DFT results

Q: What does PET-OMAD-S (machine-learned potential) give for Mg3Sb2As4 in No. 215?
A: The elastic constant C11 is 56.42 GPa, the elastic constant C12 is 45.78 GPa, the elastic constant C44 is 0.20 GPa and the highest zone-centre vibration of the computed cell is 259.5 cm⁻¹.

Task: estimate the WC result for Ni2MnFe in No. 187 (periodic 2/2 multilayer) (remark: doubtful: it includes the strain energy of another functional's geometry).
Answer: formation energy 0.03 eV/atom

Task: estimate the r2SCAN result for Tl2TeCl6 in No. 225.
Answer: volume 28.9 Å³/atom
As measured, it has a volume of 28.68 Å³/atom (diffraction).

Task: estimate the r2SCAN result for a sheet of WSeTe (two layers, parallel, Se over Te) (remark: doubtful).
Answer: ionization potential 4.04 eV

Task: estimate the SCAN result for In2PSb in P-4m2 (remark: doubtful: it includes the strain energy of another functional's geometry).
Answer: formation energy -0.21 eV/atom

Q: What does PBE+D3(BJ) give for a freestanding sheet of VSSe (bilayer, one layer rotated by 180°, Se directly above Se)?
A: The magnetic moment is 0.16 μB/atom.

Task: estimate the MACE-MPA-0 (machine-learned potential) result for ZrAlFe4 in No. 51 (periodic 2/2 multilayer).
Answer: bulk modulus 155 GPa

Q: What does PBEsol give for LuSbN2F2 in No. 115 (remark: doubtful: it includes the strain energy of another functional's geometry)?
A: The formation energy is -1.69 eV/atom.

Task: estimate the r2SCAN result for MnCo3 in No. 221 (remark: doubtful).
Answer: volume 10.0 Å³/atom

Q: What does PBE0+D3(BJ)-ATM give for a freestanding sheet of InGaTe2 (bilayer, parallel stacking, Te above a hollow site)?
A: The calculated smallest direct gap is 2.193 eV.

Task: estimate the LDA result for a sheet of Ge2SbScSe5 (two layers, parallel, Se over a deeper Se).
Answer: binding energy of the two layers 0.219 J/m²

Q: What does PBEsol give for CsLuSeS in No. 11 (periodic 2/2 multilayer)?
A: The hole mass (harmonic mean over directions) is 0.435 m_e.

Task: estimate the LDA result for CdNiO2 in P3m1.
Answer: formation energy -0.81 eV/atom

Q: What does LDA give for SnSi2GeO8 in No. 115 (periodic 1/1 multilayer)?
A: The volume is 20.5 Å³/atom.

Task: estimate the PBE+D3(BJ) result for a freestanding sheet of TaSe2 (tantalum diselenide) (bilayer, one layer rotated by 180°, Se at the hollow site).
Answer: work function 5.40 eV

Task: estimate the optB88-vdW result for ZrTaCN in P4/mmm.
Answer: calculated band gap 0.00 eV